Computed values

Compound  Space group  Case  Theory  Remark  Highest optical phonon frequency at Γ [cm-1]  experiment
antifluorite Na₂O  -  +2.4% uniaxial strain along [111], other dimensions held  DFT-PBE  without LO-TO splitting  264  -
InBSb2  P-4m2  +2% biaxial strain in the (001) plane, other dimensions held  DFT-PBE  without LO-TO splitting  451  -
trigonal ordered ZnSe₀.₅Te₀.₅  P3m1, #156  -0.5% biaxial strain in the (11-20) plane  Stillinger-Weber (force field)  without LO-TO splitting  316  -
rock-salt SrTe  -  -  DFT-PBE  without LO-TO splitting  109  -
tetragonal CdSe₂Sn  P4/mmm, #123  -  DFT-PBEsol  without LO-TO splitting  129  -
trigonal ordered Mg₀.₅Zn₀.₅O  P3m1, #156  -  DFT-PBEsol  without LO-TO splitting  597  -
S₂W  -  2D form, +1% uniaxial strain along a shortest lattice vector, other dimensions held  DFT-r2SCAN  without LO-TO splitting  434  -
trigonal ordered Cd₀.₅Zn₀.₅S  P3m1, #156  -1% biaxial strain in the (11-20) plane  DFT-PBE  without LO-TO splitting  311  -
ordered AlSe₀.₅S₀.₅  -  2D form, +2% biaxial strain in its plane  optB88-vdW  without LO-TO splitting  462  -
LaAgO2  P63/mmc  at 5 GPa  DFT-PBE  without LO-TO splitting  635  -
cubic AgCoF₆K₂  Fm3̄m, #225  -  PET-OMat-S (machine-learned potential)  without LO-TO splitting  513  -
rhombohedral Al₂BiO₆Sc  R3, #146  +1.6% uniaxial strain along [0001], other dimensions held  DFT-PBE  without LO-TO splitting  680  -
orthorhombic CoRu₁₁  Pmm2, #25  -  SevenNet-0 (machine-learned potential)  without LO-TO splitting  249  -
rhombohedral F₂LuSe₂Y  R3̄m, #166  -0.8% biaxial strain in the (0001) plane  DFT-PBE  without LO-TO splitting  419  -
tetragonal Be₁₂Pt  I4/mmm, #139  -  DFT-PBE  without LO-TO splitting  841  -
θ-TaN  P-6m2  -  DFT-PBEsol  without LO-TO splitting  554  -
monoclinic ordered Ta₀.₄Nb₀.₆N  C2/m, #12  -  PET-OMat-S (machine-learned potential)  without LO-TO splitting  590  -
Sn2GeSi5  Cmm2  -  GFN1-xTB (tight binding)  without LO-TO splitting  467  -
ScBN2  P-6m2  -  rev-vdW-DF2  without LO-TO splitting  911  -
CoCu  Pmmn  -  DFT-PBEsol  without LO-TO splitting  277  -
trigonal BeSe₂Zn  P3m1, #156  +4.5% shear strain between [0001] and [11-20]  PET-OMat-S+D3(BJ) (machine-learned potential)  without LO-TO splitting  515  -
beta-AlNi  -  +1.6% biaxial strain in the (111) plane  DFT-r2SCAN  without LO-TO splitting  319  -
cotunnite HfO₂  Pnma, #62  -1% biaxial strain in the (010) plane  DFT-PBE  without LO-TO splitting  691  unstrained HfO2 (P21/c): highest zone-centre phonon = 773 cm⁻¹ (Raman scattering)
tetragonal LaMgO₄Sc  I4mm, #107  -  SevenNet-0 (machine-learned potential)  without LO-TO splitting  771  -
monoclinic Ge₂Ni₃PdSi₂  Pm, #6  -  PET-OMat-S (machine-learned potential)  without LO-TO splitting  352  -
rock-salt ScN  Fm-3m  -  DFT-PBE  without LO-TO splitting  283  ScN (Fm-3m): highest zone-centre phonon = 340.7 cm⁻¹ (film, spectroscopic ellipsometry)
cubic CRh₃Y  Pm3̄m, #221  +3% uniaxial strain along [111], other dimensions held  DFT-PBE  without LO-TO splitting  290  -
α-NiS  P63/mmc  -1% uniaxial strain along [1-100]  SevenNet-l3i5 (machine-learned potential)  without LO-TO splitting  300  unstrained NiS (R3m): highest zone-centre phonon = 370 cm⁻¹ (Raman)
hexagonal TeZn  P6₄22, #181  -  DFT-PBE  without LO-TO splitting  184  TeZn (zinc blende, F-43m): highest zone-centre phonon = 177 cm⁻¹ (single crystal, 300 K, off-resonance Raman)
α-Cl₂Mg  R3̄m, #166  +1% biaxial strain in the (0001) plane  PBE+D3(BJ)  without LO-TO splitting  339  -
TiPtS2Se2  P2/m  -  PBE+D3(BJ)  without LO-TO splitting  314  -
orthorhombic Al₃As₂P  Imm2, #44  -  PET-OMat-S (machine-learned potential)  without LO-TO splitting  409  -